First-principles data

| Crystal | Symmetry | Case | Method | Remark | Result | measured |
|---|---|---|---|---|---|---|
| GaInZnSe3Te | P1 | - | GGA-PBEsol | - | calculated largest gap near EF 1.020 eV; calculated E_gap (HOMO-LUMO) 1.020 eV | - |
| ZrCuCsSe3 | Cmcm | - | HSE06 | - | calculated largest gap near EF 1.036 eV; calculated E_gap (HOMO-LUMO) 1.036 eV | - |
| Zn5S3Te2 | Cm | - | HSE06 | - | calculated largest gap near EF 1.126 eV; calculated E_gap (HOMO-LUMO) 1.126 eV | - |
| ordered InSe0.5S0.5 | P-6m2 | - | rev-vdW-DF2 | - | calculated largest gap near EF 0.378 eV; calculated E_gap (HOMO-LUMO) 0.378 eV | - |
| In2GaAl3As6 | P31m | neutral Al-on-As antisite (next to 1 Al, 1 Ga and 2 In), 36-atom cell | HSE12s | - | calculated largest gap near EF 0.539 eV; total spin moment per cell 2 μ_B; maximum local spin moment 0.270 μ_B | - |
| GeSb4Se4 | P-3m1 | In substituting for Ge, 1 in 4 | HSE06 | - | calculated largest gap near EF 0.211 eV; calculated E_gap (HOMO-LUMO) 0.000 eV | - |
| Cd5ZnSTe5 | P3m1 | neutral S-on-Te antisite (site 2 of 5), 36-atom cell | r²SCAN0 | - | calculated largest gap near EF 1.916 eV; calculated E_gap (HOMO-LUMO) 1.916 eV | - |
| AlSc2Y3N6 | C2/m | - | HISS | - | calculated largest gap near EF 1.741 eV; calculated E_gap (HOMO-LUMO) 1.741 eV | - |
| ZrSn2S2Se4 | P3m1 | - | HLE16 | - | calculated largest gap near EF 0.950 eV; calculated E_gap (HOMO-LUMO) 0.950 eV | - |
| alpha-VLi7N4 | - | - | DD-RSH-CAM | - | calculated largest gap near EF 4.516 eV; calculated E_gap (HOMO-LUMO) 4.516 eV | - |
| Zn3Hg3S2Se4 | P3m1 | neutral Hg-on-Zn antisite defect (site 3 of 3), 48-atom simulation cell | HSE06 | - | calculated largest gap near EF 0.627 eV; calculated E_gap (HOMO-LUMO) 0.627 eV | - |
| ZnGaInO4 | R3m | Hg substitutional on In, site fraction 1/4 | DD-r²SCANH | - | calculated largest gap near EF 1.800 eV; calculated E_gap (HOMO-LUMO) 0.000 eV; total spin moment per cell 1 μ_B; maximum local spin moment 0.173 μ_B | undoped ZnGaInO4 (R-3m): band gap 3.5 eV (single crystal) |
| PdTl2Cl3Br | Amm2 | Se substitutional on Br, site fraction 1/4 | HSE06 | doubtful | calculated largest gap near EF 0.942 eV | - |
| Hg2NiTeO6 | R-3 | neutral Hg vacancy, 40-atom cell | BEEF-vdW | not the ground state | calculated largest gap near EF 0.312 eV; calculated E_gap (HOMO-LUMO) 0.000 eV | - |
| CdPb3S2Se2 | R3m | As substitutional on S (next to 3 Cd and 3 Pb), site fraction 1/8 | HSE06 | doubtful: a hybrid seldom loses a moment, so this one has probably kept a false state from its start | calculated largest gap near EF 0.877 eV; calculated E_gap (HOMO-LUMO) 0.000 eV; total spin moment per cell 0.000 μ_B; maximum local spin moment 0.000 μ_B | - |
| NbScSr2O6 | C2/m | - | HSE06 | - | calculated largest gap near EF 4.549 eV; calculated E_gap (HOMO-LUMO) 4.549 eV | - |
| Cu2CdSnTe4 | I-42m | - | HSE06 | - | calculated largest gap near EF 0.807 eV; calculated E_gap (HOMO-LUMO) 0.807 eV | - |
| Ga7P6As | Cm | - | HSE06 | - | calculated largest gap near EF 2.188 eV; calculated E_gap (HOMO-LUMO) 2.188 eV | - |
| BiInK2Br6 | R3 | Sb substitutional on Bi, site fraction 1/4 | PBE0-1/3 | - | calculated largest gap near EF 3.535 eV; calculated E_gap (HOMO-LUMO) 3.535 eV | - |
| KMgCuS2 | P2/c | neutral Cu vacancy, 40-atom cell | TM | - | calculated largest gap near EF 1.855 eV; calculated E_gap (HOMO-LUMO) 0.525 eV | - |
| ordered Sn0.25Ge0.25Si0.5O2 | P2 | vanadium substitutional on Sn, site fraction 1/4 | SCAN+rVV10 | - | calculated largest gap near EF 1.118 eV; calculated E_gap (HOMO-LUMO) 1.118 eV | - |
| SnI2O6F2 | P21 | - | SOGGA | - | calculated largest gap near EF 3.429 eV; calculated E_gap (HOMO-LUMO) 3.429 eV | band gap 4.08 eV |
| ilmenite-type ZnSiO3 | R-3 | Ge substituting for Si, 12.5% Ge | HSE06 | - | calculated largest gap near EF 5.700 eV; calculated E_gap (HOMO-LUMO) 5.700 eV | - |
| tetragonal rutile SnO2 | - | Ag substitutional on Sn, site fraction 1/8 | HSE06 | doubtful: a missing or small moment may come from starting with too little spin, or none | calculated largest gap near EF 1.065 eV; calculated E_gap (HOMO-LUMO) 0.000 eV; total spin moment per cell 0.000 μ_B; maximum local spin moment 0.000 μ_B | undoped SnO2 (P42/mnm): band gap 3.62 eV (300 K) |